We ran PET-OMat-S (machine-learned potential) on Ca3SiO (space group Imma) (uniaxial [010] strain of +0.5%) and found that its volume is 21.2 Å³ per atom. As measured, unstrained Ca3SiO (Pnma) has a volume of 20.98 Å³/atom (diffraction).

When CO2 (space group Pa-3) (at 4 GPa) is calculated with SevenNet-l3i5+D3(BJ) (machine-learned potential), the lowest optical phonon at the zone centre (negative if imaginary) is 57.13 cm⁻¹.

We ran rev-vdW-DF2 on ReF6 (rhenium fluoride) (space group R-3) (P = 4 GPa) and found that its density of states within about 0.2 eV of the Fermi level is 0.936 states/eV per atom, its spin polarisation near the Fermi level is 99.70 % and its largest spin moment on one atom is 0.781 μB.

We ran r2SCAN on ZnMn6GeN2 (space group P4/mmm) (remark: doubtful) and found that its energy of formation is -0.34 eV per atom.

We ran TASK on Na6Rb3SbAs2O12 (space group I222) and found that its theoretical smallest direct gap is 5.007 eV.

We ran v2-sregTM on the V-Pt-Al compound V6PtAl (space group Pm-3) and found that its density of states within about 0.2 eV of the Fermi level is 1.271 states/eV per atom.

We ran WC on LiNaCs4B2P4 (space group Cm) and found that its hole mass (harmonic mean over directions) is 1.321 m_e.

We ran PBEsol on Hg3PI3 (space group Pm) and found that its volume is 35.2 Å³ per atom.

When Al4Se4TeS (space group Pmm2) is calculated with LDA, the theoretical smallest direct gap is 2.445 eV.

When UBi2O6 (space group P-3m1) (+3% biaxial strain in the (0001) plane) is calculated with r²SCAN+D4 (remark: without LO-TO splitting), the top optical phonon is 653 cm⁻¹.

When the Ti-Sn compound Ti3Sn (space group Cmcm) (shear strain of +3.38% between the [100] and [010] directions) is calculated with LDA, the theoretical band gap is 0.00 eV.

We ran RPA@r²SCAN on Mg2InVO6 (magnesium indium vanadium oxide) (space group R3) (remark: doubtful: it includes the strain energy of another functional's geometry) and found that its energy of formation is -2.46 eV per atom.

We ran MACE-MPA-0 (machine-learned potential) on Ag2CeN2 (space group P-3m1) (+2.4% biaxial strain in the (0001) plane) and found that its energy relative to the unstrained cell is 9.199 meV/atom and its mean in-plane stress, positive in tension is 3.734 GPa.

We ran vdW-DF-cx on CaIr2In9 (space group P6/mmm) (on the lattice of BaIr2In9) and found that its density of states within about 0.4 eV of the Fermi level is 0.337 states/eV per atom.

We ran vdW-DF2 on MnNi10 (space group C2/m) and found that its density of states within about 0.4 eV of the Fermi level is 1.463 states/eV per atom, its spin polarisation near the Fermi level is -30.05 % and its largest spin moment on one atom is 2.911 μB.

When Ni3In2Te2 (nickel indium telluride) (space group C2/m) is calculated with TM, the density of states within about 0.2 eV of the Fermi level is 0.475 states/eV per atom.